Calculated properties

At the EAM (force field) level, L12 Fe3Ni in Pm-3m (remark: doubtful: the cell is unstable against strain in DFT) shows a modulus of rigidity (Hill average) of 38.30 GPa, an E$_{Hill}$ of 104.4 GPa, an elastic stiffness constant C$_{11}$ of 137.6 GPa, an elastic stiffness constant C$_{12}$ of 121.6 GPa, an elastic stiffness constant C$_{44}$ of 92.84 GPa and a Poisson's ratio (Voigt–Reuss–Hill average) of 0.363.

According to PBE+D3(BJ), romarchite (tin monoxide) (-2.25% biaxial strain in the (001) plane, other dimensions held) has a mean distance to the closest neighbouring atom of 2.219 Å, a smallest first-neighbour distance of tin of 2.219 Å and a maximum distance from Sn to its first-shell neighbors of 2.219 Å.

According to GGA-PBE, 3C-silicon carbide (+3% uniaxial strain along [110], other dimensions held) has a mean distance to the closest neighbouring atom of 1.902 Å, a smallest first-neighbour distance of carbon of 1.902 Å and a maximum distance from C to its first-shell neighbors of 1.929 Å.

At the HSE06 level, Zr$_{3}$CaBa$_{2}$O$_{9}$ in P$\bar{3}$m1, No. 164 shows a computed smallest valence-to-conduction band gap at the same k-point of 4.969 eV.

According to GGA-PBE, NiPt$_{2}$CoSi$_{4}$ in Pm, No. 6 (-2% uniaxial strain along [001]) has a computed band gap of 0.00 eV.

At the GGA-PBEsol level, TiHf$_{2}$O$_{6}$ in P$\bar{3}$m1, No. 164 (at 5 GPa) shows a lattice constant a of 3.506 Å, a unit-cell edge length c of 8.442 Å, a density of 9.252 g/cm³, a mean distance to the closest neighbouring atom of 2.093 Å, a smallest first-neighbour distance of titanium of 2.009 Å and a maximum distance from Ti to its first-shell neighbors of 2.113 Å.

According to r²SCAN, Pt$_{2}$Co$_{3}$Fe$_{5}$ in R$\bar{3}$m, No. 166 has a net magnetization of 2.23 Bohr magnetons per atom.

According to GGA-PBEsol, an isolated sheet of W$_{2}$SSe$_{3}$ (remark: doubtful) has a m$_{e}$* of 0.44 m_0.

At the B3LYP level, zirconia in Pbcn, No. 60 shows a computed band gap of 6.19 eV. Experiment gives ZrO2 (phase not stated) a band gap of 5.8 eV (gate oxide).

At the MACE-MPA-0 (machine-learned potential) level, Al$_{4}$AsP$_{3}$ in P$\bar{4}$3m, No. 215 (-0.75% biaxial strain in the (111) plane) shows a volume of 21.1 Å^3/atom.

According to GGA-PBEsol, AlGa$_{2}$In$_{3}$As$_{6}$ in P$\bar{4}$m2, No. 115 (+2.4% uniaxial strain along [100]) has a volume of 25.7 Å^3/atom.

At the r²SCAN level, HgSr in Pm$\bar{3}$m, No. 221 shows a volume of 31.4 Å^3/atom. In experiments on it, the volume is 30.93 Å³/atom (diffraction).

At the GGA-PBEsol level, Al$_{5}$Cu$_{4}$Ag$_{3}$ in Cmm2, No. 35 (remark: doubtful) shows a DOS within ~0.4 eV of E$_{F}$ of 0.283 states/eV per atom.

At the GGA-PBE level, alpha′-InAg$_{3}$ (+3% uniaxial strain along [001], other dimensions held) (remark: doubtful) shows a DOS within ~0.2 eV of E$_{F}$ of 0.316 states/eV per atom and an energy relative to the unstrained structure of 2.569 meV/atom.

At the HSE06 level, CrLiS$_{2}$ in C2/m, No. 12 (+1.6% biaxial strain in the (001) plane, other dimensions held) shows a net magnetization of 0.00 Bohr magnetons per atom.

According to LDA, wurtzite cadmium oxide (remark: without LO-TO splitting) has a highest phonon wavenumber at q = 0 (without LO–TO splitting) of 447 cm-1. As measured, CdO (rocksalt, Fm-3m) has a highest zone-centre phonon of 262 cm⁻¹ (infrared measurements).